Simulation summary

Calculations on cubic barium titanate (under uniaxial strain of -1% in the [001] direction) with GGA-PBE (remark: doubtful) yield a m_h* (harmonic average over directions) of 1.188 mₑ. Calculations on WTi3Se5Te3 (space group No. 156) (2 GPa) with r²SCAN yield a density of states within about 0.4 eV of the Fermi energy of 0.467 states/eV per atom. With PBEsol+D3, we obtain for trigonal tellurium (+1.5% equibiaxial strain in (0001)) (remark: without LO-TO splitting) a highest phonon wavenumber at q = 0 (without LO–TO splitting) of 131 1/cm. In experiments on unstrained Te (crystalline tellurium, P3121), the highest zone-centre phonon is 142 cm⁻¹ (Raman scattering). With r²SCAN, we obtain for Na6TiMn2F18 (space group No. 164) a maximum local spin moment of 2.820 Bohr magnetons. With GGA-PBE, we obtain for LuAuGe (space group No. 186) (under uniaxial strain of +1% in the [0001] direction) a lattice parameter a of 4.439 angstrom, a c-axis lattice parameter of 7.242 angstrom, a ρ of 11.95 g/cm³, an avg. NN distance r_NN of 2.750 angstrom, a minimum first-shell coordination distance d_min of Lu of 2.949 angstrom and a longest Lu–neighbour distance in the first coordination sphere of 3.621 angstrom. In experiments on unstrained LuAuGe (P63mc), a = 4.378, c = 7.114 Å (X-ray diffraction). Calculations on ordered In0.5GaAl0.5O3 (space group No. 146) with GGA-PBE (remark: doubtful: it includes the strain energy of another functional's geometry) yield a formation energy of -1.98 eV atom⁻¹. With PBE0@PBE, we obtain for HfSnO4 (space group P-4m2) a computed minimum vertical band gap of 4.372 eV. With GGA-PBEsol, we obtain for Co3PdCu2 (space group P3m1) a density of states within about 0.2 eV of the Fermi energy of 0.778 states/eV per atom, a spin polarization near the Fermi level of -57.00 % and a maximum local spin moment of 1.829 Bohr magnetons. Calculations on layered Li2MnO3 (space group No. 12) (12 GPa) with r²SCAN yield a magnetic moment of 0.00 μB/atom. With GGA-PBEsol, we obtain for ZrSi (space group Fm-3m) a bulk modulus K of 121 GPa. With PET-OMat-S (machine-learned potential), we obtain for MnP-type platinum monogermanide (space group No. 62) a lowest optical phonon frequency at Γ (imaginary shown as negative) of 25.28 1/cm. Calculations on RhNiAl2 (space group P4/mmm) (-3.6% biaxial strain in the (001) plane) with GGA-PBE yield a density of states within about 0.2 eV of the Fermi energy of 0.346 states/eV per atom, a Fermi-surface average of v_F of 5.608 10⁵ m/s, a strain-induced change in total energy of 16.84 meV/atom and a ⟨σ_∥⟩ (tension positive) of -5.829 GPa.